DFT results

- monoclinic LiScN2F2 (P21/c, no. 14): PBE volume 12 Å³ per atom
- tetragonal Ge3STe2 (I4/mmm, no. 139): r2SCAN volume 24 Å³ per atom
- cubic HfScAuGa (F-43m, no. 216): PET-OMat-S (machine-learned potential) formation energy -0.5 eV atom⁻¹
- monoclinic MoSn2S6 (C2/m, no. 12), +1% uniaxial strain along [100]: rev-vdW-DF2 unit cell dimension a 19.69 Å, lattice parameter b 3.517 Å, unit-cell edge length c 5.593 Å, ρ 4.509 g/cc, mean nearest-neighbour (NN) spacing 2.489 Å, d_min(Sn–first shell) 2.561 Å
- Sb2RuFeO6 (C2/m), at 20 GPa: PBEsol DOS near EF (about ±0.2 eV) 0.744 states/eV per atom, spin polarization P close to the Fermi level -37.32 %
- monoclinic TiRuV4W2O20 (Pm, no. 6), +2.4% uniaxial strain along [001]: LDA (remark: doubtful: the gap is so narrow that the bands may be crossed or inverted) theoretical Eg (direct) 0.224 eV
- Pb5C3Ge2 (P3m1), at 1.5 GPa: rev-vdW-DF2 DOS near EF (about ±0.2 eV) 0.292 states/eV per atom
- rhombohedral MnGeO3 (R3c, no. 161), at 5 GPa: mBJ (remark: not the ground state) maximum local spin moment 4.535 μB [experiment: MnGeO3 (orthopyroxene (enstatite type), Pbca) at ambient pressure: ordered moment = 4.27 μB (for Mn, 1.1 K, second Mn sublattice, neutron diffraction)]
- hexagonal NbSnS4 (P-6m2, no. 187): rev-vdW-DF2 volume 21 Å³ per atom
- HfSeTe, nanosheet: PBE (remark: doubtful) valence band maximum below the vacuum level 4.9 eV
- ZrTiC2 (P4/mmm): PBEsol ρ 5.922 g/cc, mean nearest-neighbour (NN) spacing 2.246 Å, unit cell dimension a 3.191 Å, unit-cell edge length c 4.492 Å, shortest interatomic distance involving Ti 2.246 Å
- orthorhombic TaNbO5 (Pmc21, no. 26), -2.25% biaxial strain in the (001) plane: r2SCAN volume 17 Å³ per atom
- orthorhombic MnNiF4 (Cmmm, no. 65): PBEsol formation energy -2.0 eV atom⁻¹
- monoclinic TaMo3N4 (P2/m, no. 10): PBEsol DOS near EF (about ±0.2 eV) 0.466 states/eV per atom
- InGa2BN4 (P3m1): PBE theoretical Eg (direct) 0.800 eV
- trigonal CdZnTe2 (P3m1, no. 156), -1% biaxial strain in the (0001) plane: bond-order (force field) energy difference ΔE with respect to the unstrained lattice 1.049 meV per atom, half-trace of the in-plane stress tensor (compression negative) -0.649 GPa
- SnPtS4 (C2/m): optB88-vdW lowest optical phonon frequency at Γ (imaginary shown as negative) 96.68 cm⁻¹
- hexagonal NiSb (P63/mmc, no. 194), on the lattice of PdSb: r2SCAN DOS near EF (about ±0.2 eV) 0.604 states/eV per atom, average Fermi velocity 5.782 10⁵ m/s, maximum local spin moment 0.000 μB
- orthorhombic W2TeO9 (Cmmm, no. 65), +4.5% shear strain between [100] and [001]: PBE (remark: doubtful) orientationally averaged effective hole mass (harmonic average) 1.698 m₀
- monoclinic Li2V6O13 (C2/m, no. 12): r2SCAN net spin moment 0.3 μ_B/atom
- InN (F-43m), -4.5% biaxial strain in the (001) plane: GFN1-xTB (tight binding) energy difference ΔE with respect to the unstrained lattice 23.97 meV per atom, half-trace of the in-plane stress tensor (compression negative) -4.950 GPa
- orthorhombic SiO2 (Ima2, no. 46): PBE+D2 volume 18 Å³ per atom [experiment: SiO2 (P3221): volume = 12.54 Å³/atom (diffraction)]
- sphalerite-type CdTe, -4.5% uniaxial strain along [111]: WC energy difference ΔE with respect to the unstrained lattice 11.02 meV per atom, uniaxial tensile stress (negative in compression) -2.219 GPa
- Na2HCl (R-3m): PET-OMat-S+D3(BJ) (machine-learned potential) lowest optical phonon frequency at Γ (imaginary shown as negative) 139.8 cm⁻¹